Calculated properties

[PBEsol] Hf3TaPt8 in Immm: transverse elastic wave velocity in the polycrystal = 1.875 km s⁻¹, Debye temperature derived from elastic moduli = 246.5 K
[HSE06] Ag6N2O6SSe in R3: ρ_calc = 5.963 g/cm3, nearest-neighbor distance averaged over all atoms = 1.796 angstrom, a = 8.505 angstrom, lattice constant c = 11.77 angstrom, avg. distance from Se to its 4 NNs = 1.673 angstrom, avg. distance from S to its 4 NNs = 1.510 angstrom
[HISS] Cd3LaLuSc in I4/mmm: calculated electronic band gap = 0.0 eV
[r2SCAN] Te in P3121, at 2 GPa: shear modulus (VRH average) = 20.60 GPa, E_Hill = 51.42 GPa, C11 = 47.44 GPa, C12 = 13.59 GPa, C13 = 32.19 GPa [observed: Te (P3121) at ambient pressure: shear modulus = 16.7 GPa (polycrystal, 298 K), C11 = 34.4 GPa (single crystal); Te (P3221) at ambient pressure: C12 = 8 GPa; Te (hexagonal, P3121) at ambient pressure: Young's modulus = 42 GPa; Te (trigonal, P3121) at ambient pressure: C13 = 24.9 GPa (single crystal, 298 K)]
[HISS] LaPdGe2Si in I4mm, +2% biaxial strain in the (100) plane: DOS within ~0.2 eV of EF = 0.202 states/eV per atom, mean biaxial stress (tension positive) = 3.229 GPa
[WC] HfCoZn in Cmcm: calculated electronic band gap = 0.0 eV
[PBEsol] BiCuS3Sr in Cmcm (remark: doubtful): hole conductivity effective mass (directional harmonic mean) = 1.511 mₑ
[SevenNet-0 (machine-learned potential)] Cu2In4Ni in I4/mmm: C44 = 22.40 GPa, VRH Poisson's ratio = 0.421, polycrystalline longitudinal sound velocity = 3.612 km s⁻¹, transverse elastic wave velocity in the polycrystal = 1.335 km s⁻¹, Debye temperature derived from elastic moduli = 170.2 K
[r2SCAN] F4LaTl in P4/mmm: wavenumber of the lowest-lying optical phonon at the Brillouin zone centre (negative if imaginary) = 56.69 cm-1, orientation-averaged phonon thermal conductivity at 300 K = 2.035 W/m-K, 300 K lattice thermal conductivity (LTC) transverse to the c axis = 2.365 W/m-K, phonon thermal conductivity along the c-axis at 300 K = 1.375 W/m-K, direction-averaged lattice contribution to the thermal conductivity at 300 K with every element isotopically pure = 2.036 W/m-K
[HSE06] O3W in P2_1/c: volume per atom = 14 A^3/atom [observed: O3W (P4/nmm): volume = 13.83 Å³/atom (diffraction)]
[PBEsol] GeN2Sn in I-42d, cell parameters taken from ZnGeN2 (remark: without LO-TO splitting): ω_max(Γ) = 949 cm-1
[PBEsol] BrCs2F5KMo in I4mm (remark: doubtful: the cell and its end members may not have kept one structure): mixing energy relative to Cs2KMoBr6 and Cs2KMoF6 in the Fm-3m structure = 35.03 meV per atom
[PBEsol] AlGaIn2N4 in Cmmm, cell parameters taken from ScIn2AlN4 (remark: without LO-TO splitting): ω_max(Γ) = 615 cm-1
[HISS] FeGeRuTi in F-43m: volume per atom = 13 A^3/atom
[rSCAN] CsLuSTe in R3m, cell parameters taken from CsLaSTe: calculated lowest direct bandgap = 2.328 eV
[HISS] Cd3Zn2S4Te in R3m: calculated lowest direct bandgap = 1.553 eV, hole conductivity effective mass (directional harmonic mean) = 0.329 mₑ
[PBEsol] CsLaSeTe in R3m: wavenumber of the lowest-lying optical phonon at the Brillouin zone centre (negative if imaginary) = 50.68 cm-1, mean clamped-ion dielectric constant = 5.975, isotropically averaged refractive index n(λ → ∞) = 2.444, extraordinary minus ordinary refractive index = -0.268
[AM05] SiTi in P4/mmm: mean Fermi velocity ⟨vF⟩ = 4.869 10⁵ m/s
[r²SCAN-L] CuMoRh in Imm2: formation energy per atom = 0.0 eV/atom
[r2SCAN] CrCu2O4Sc in C2/m (remark: doubtful): me* = 1.37 mₑ
[PBEsol] BeZnSeTe in P3m1, at 1 GPa: volume per atom = 22 A^3/atom
[PBEsol] FeRh in Pmma (remark: not the ground state): formation energy per atom = 0.0 eV/atom
[r2SCAN] HfV4 in C2/m (remark: doubtful: it relaxed to a cell whose proportions differ from the given one's by over 8%): wavenumber of the lowest-lying optical phonon at the Brillouin zone centre (negative if imaginary) = 33.37 cm-1
[PET-MAD-S 1.6 (machine-learned potential)] Cs2As2TeSSe4 in P1 (remark: without LO-TO splitting): ω_max(Γ) = 282 cm-1